GaAl2PN2 (P3m1); MS2; density of states within about 0.2 eV of the Fermi level: 0.085 states/eV per atom
cubic vacancy-ordered double perovskite I₆Rb₂Te; PBEsol; volume: 42.4 Å³ per atom
AgO₃Ta (No. 167); HSE06; volume: 12.2 Å³ per atom [experiment: AgO3Ta (R3c): volume 12.10 Å³/atom (diffraction)]
C₃Si₂Ti (No. 186); SOGGA11; hole mass (harmonic mean over directions): 0.754 m_e; shear modulus (Hill average): 53.44 GPa; Young's modulus (Hill average): 147.3 GPa; elastic constant C11: 396.1 GPa; elastic constant C12: 119.2 GPa